MACE-MPA-0 (machine-learned potential) run on MnCo2Ni in P4/mmm finished: G_VRH = 93.49 GPa, VRH-averaged elastic modulus E = 237.3 GPa, elastic tensor component C11 = 274.8 GPa, elastic tensor component C12 = 153.1 GPa, elastic tensor component C13 = 128.1 GPa, elastic tensor component C33 = 201.9 GPa
LDA run on hexagonal CdTe finished: G_VRH = 14.79 GPa, VRH-averaged elastic modulus E = 39.99 GPa, elastic tensor component C11 = 65.65 GPa, elastic tensor component C12 = 37.22 GPa, elastic tensor component C13 = 30.56 GPa; vs experiment: CdTe (F-43m): shear modulus 14.2 GPa, Young's modulus 38.1 GPa (literature aggregate value)
GFN1-xTB (tight binding) run on GaN finished: G_VRH = 52.92 GPa, VRH-averaged elastic modulus E = 134.5 GPa, elastic tensor component C11 = 175.7 GPa, elastic tensor component C12 = 64.49 GPa, elastic tensor component C13 = 49.41 GPa, elastic tensor component C33 = 201.1 GPa; vs experiment: shear modulus 120 GPa (isotropic average), Young's modulus 320 GPa, C11 390 GPa (single crystal, 300 K), C12 145 GPa (wurtzite), C13 106 GPa (wurtzite), C33 398 GPa (wurtzite)
PET-OMat-S (machine-learned potential) run on Cu in Fm-3m finished: G_VRH = 48.93 GPa, VRH-averaged elastic modulus E = 132.0 GPa, elastic tensor component C11 = 177.9 GPa, elastic tensor component C12 = 128.9 GPa, elastic tensor component C44 = 77.53 GPa, ν (Hill average) = 0.349; vs experiment: shear modulus 46 GPa (fcc), Young's modulus 117 GPa (bulk material), C11 168 GPa (single crystal, 300 K), C12 121.4 GPa (fcc), C44 75.8 GPa (fcc, single crystal, 298 K), Poisson's ratio 0.33 (fcc, approximate)
PBEsol run on ScLuF6 in P2/m finished: G_VRH = 43.17 GPa, VRH-averaged elastic modulus E = 113.0 GPa, ν (Hill average) = 0.309, aggregate compressional wave velocity VP = 5.375 km/s, transverse sound velocity vt of the polycrystalline aggregate = 2.826 km/s
WC run on rhombohedral LiNbO3 in R3c finished: G_VRH = 66.39 GPa, VRH-averaged elastic modulus E = 167.0 GPa, elastic tensor component C11 = 201.6 GPa, elastic tensor component C12 = 58.60 GPa, elastic tensor component C13 = 72.08 GPa, elastic tensor component C33 = 230.3 GPa; vs experiment: shear modulus 66.86 GPa (trigonal, single crystal, 298 K, Hill average of single-crystal constants, adiabatic, ultrasonic pulse), Young's modulus 170 GPa, C11 203 GPa (trigonal, 298 K), C12 53 GPa (single crystal), C13 75 GPa (single crystal, constant field), C33 245 GPa (trigonal, single crystal, 298 K)
MACE-MPA-0 (machine-learned potential) run on ordered Ta0.5Nb0.5Al3 in C2 finished: G_VRH = 116.6 GPa, VRH-averaged elastic modulus E = 281.7 GPa, ω_max(Γ) of the simulation cell = 379.3 cm-1, energy relative to the C2/m ordering with 50% unlike pairs = -1.013 meV atom⁻¹
PET-OMAD-S (machine-learned potential) run on TaNbP2 in C2 finished: G_VRH = 100.3 GPa, VRH-averaged elastic modulus E = 255.7 GPa, ν (Hill average) = 0.275, aggregate compressional wave velocity VP = 5.992 km/s, transverse sound velocity vt of the polycrystalline aggregate = 3.340 km/s, Debye temperature from elastic constants = 444.0 K